DFT results

We ran PBE+D3(BJ) on Ba2H3NO6 (P-62m, no. 189) and found that its ΔHf is -1.6 eV per atom. We ran DFT-r2SCAN on cuprite (Cu2O) (remark: doubtful: it includes the strain energy of another functional's geometry) and found that its ΔHf is -0.5 eV per atom. Experimentally, it has a formation enthalpy of -170.8 kJ/mol, or -0.5901 eV/atom (298 K). When TiBi2AlO6 (R-3) is calculated with DFT-PBE (remark: doubtful: it includes the strain energy of another functional's geometry), the ΔHf is -2.0 eV per atom. We ran DFT-PBEsol on HfO2 (P42/nmc) and found that its ΔHf is -3.6 eV per atom. In experiments on HfO2 (P21/c), the formation enthalpy is -3.859 eV/atom (298 K). When a 2D sheet of Mo3Te2Se4 is calculated with PET-OMAD-S (machine-learned potential), the ΔHf is -0.5 eV per atom. When NbTi2Hf2N5 (R3m, no. 160) is calculated with DFT-PBEsol, the ΔHf is -1.7 eV per atom. We ran DFT-PBEsol on Ti2Pt2GeSi (R3m) and found that its ΔHf is -0.9 eV per atom. When CrSi2-type TaGe2 is calculated with PET-OMat-S (machine-learned potential), the ΔHf is -0.2 eV per atom. We ran vdW-DF-C09 on ordered Bi2Se1.5S1.5 (P2/m, no. 10) and found that its ΔHf is -0.5 eV per atom. We ran DFT (LDA) on a 2D sheet of PtSnNbSe4S2 (remark: doubtful: it includes the strain energy of another functional's geometry) and found that its ΔHf is -0.5 eV per atom. We ran AM05 on NiSi (Pmmn, no. 59) and found that its ΔHf is -0.6 eV per atom. Experimentally, NiSi (Pnma) has a formation enthalpy of -89.6 kJ/mol (298 K). We ran PET-OMat-S (machine-learned potential) on Cd12Se9TeS2 (Cm, no. 8) and found that its ΔHf is -0.6 eV per atom. When Si3GeSn2 (Cm) is calculated with PET-OMAD-S (machine-learned potential), the ΔHf is 0.1 eV per atom. When TiV3O8 (Cm) is calculated with DFT-r2SCAN (remark: doubtful: it includes the strain energy of another functional's geometry), the ΔHf is -2.8 eV per atom. We ran RPBE on CsCl-type AlRu (remark: doubtful: it includes the strain energy of another functional's geometry) and found that its ΔHf is -0.6 eV per atom. In experiments on it, the formation enthalpy is -120 kJ/mol. We ran PET-OMat-S+D3(BJ) (machine-learned potential) on GaAl2B3N3P3 (P31m, no. 157) and found that its ΔHf is -0.7 eV per atom.